Simulation summary

## As2BIn3P2 [Amm2, orthorhombic]
GGA-PBEsol results
lowest optical phonon at the zone centre (negative if imaginary): 20.19 cm⁻¹

## AlAs2Y [P3m1, trigonal]
GGA-PBEsol results
mean electron effective mass: 0.12 electron masses

## ordered TiS2Br1.5Cl0.5 [P1, triclinic], at the lattice parameters of Hf2S4Br3Cl
SCAN results
calculated band gap: 1.00 eV

## Al4NP3 [Amm2, orthorhombic], pressure: 12 GPa
GGA-PBEsol results
remark: without LO-TO splitting
highest zone-center phonon frequency: 638 cm⁻¹

## C2CaCu [Amm2, orthorhombic]
HSE results
lowest optical phonon at the zone centre (negative if imaginary): 185.0 cm⁻¹

## Cs2HgNa2P2 [R-3m, rhombohedral]
r2SCAN+D3(BJ) results
mean electron effective mass: 0.35 electron masses

## Br4NaTl3 [Cmmm, orthorhombic], ε_[010] = +2%, uniaxial
HSE results
calculated smallest direct gap: 2.816 eV

## PbSe3SnTl2 [Cm, monoclinic]
HSE results
calculated smallest direct gap: 0.984 eV
hole mass (harmonic mean over directions): 0.185 m_e

## CsIF2 [P63/mmc]
vdW-DF3-opt1 results
mean electron effective mass: 0.87 electron masses

## B4Zr3 [Immm, orthorhombic]
HSE results
density of states within about 0.2 eV of the Fermi level: 0.330 states/eV per atom
shear modulus (Hill average): 189.4 GPa
Young's modulus (Hill average): 436.2 GPa
Poisson's ratio (Hill average): 0.152
longitudinal speed of sound in a polycrystal: 8.584 km/s
transverse speed of sound in a polycrystal: 5.500 km/s

## Ga2In3Sb3Te3 [Pmm2, orthorhombic]
optB88-vdW results
remark: doubtful: it includes the strain energy of another functional's geometry
formation energy: -0.17 eV per atom

## InMnSi [Pmmm, orthorhombic]
r²SCAN results
density of states within about 0.4 eV of the Fermi level: 0.492 states/eV per atom
highest zone-centre vibration of the computed cell: 282.8 cm⁻¹
largest spin moment on one atom: 3.072 μB

## Ag2CdGeSeTe3 [Cm, monoclinic], ε_[100] = -1%, uniaxial
MACE-MPA-0 (machine-learned potential) results
lowest optical phonon at the zone centre (negative if imaginary): 31.45 cm⁻¹

## ordered ZrTa0.5Nb0.5Ge [Immm, orthorhombic], +3% biaxial strain parallel to (001)
PET-OMat-S (machine-learned potential) results
volume: 19.6 Å³ per atom

## GeTi [Imm2, orthorhombic], at the lattice parameters of SnGe
TASK results
density of states within about 0.2 eV of the Fermi level: 0.540 states/eV per atom
spin polarisation near the Fermi level: 60.18 %
largest spin moment on one atom: 1.458 μB

## IrB2 (iridium diboride) [Pmmn, orthorhombic]
MS-B86bl results
density of states within about 0.4 eV of the Fermi level: 0.270 states/eV per atom

## ZrSSe [P21/m], +1.5% biaxial strain in the (100) plane
r2SCAN+D3(BJ) results
energy relative to the unstrained cell: 4.968 meV/atom
mean in-plane stress, positive in tension: 2.133 GPa

## CrVO4-type gallium phosphate [Cmcm, orthorhombic]
HSE results
calculated band gap: 5.33 eV
lab value: GaPO4 (P3121): band gap = 7.1 eV

## Pd4AuIn [C2/m], at 3 GPa
r²SCAN results
volume: 15.8 Å³ per atom

## La2AuAg3 [Pmm2], at 4 GPa
HSE results
remark: without LO-TO splitting
highest zone-center phonon frequency: 167 cm⁻¹

## BeCdHg2Te4 [P-42m, tetragonal]
GGA-PBEsol results
elastic constant C13: 38.15 GPa
elastic constant C33: 59.21 GPa
elastic constant C44: 24.58 GPa
Poisson's ratio (Hill average): 0.328
longitudinal speed of sound in a polycrystal: 3.159 km/s
transverse speed of sound in a polycrystal: 1.599 km/s

## Mo5V3 [P4/mmm, tetragonal]
PET-OMat-S (machine-learned potential) results
formation energy: -0.12 eV per atom

## AlCoSb [F-43m, cubic]
HSE results
lowest optical phonon at the zone centre (negative if imaginary): 227.6 cm⁻¹

## Nb4Ti [R-3m, rhombohedral]
HSE results
formation energy: 0.04 eV per atom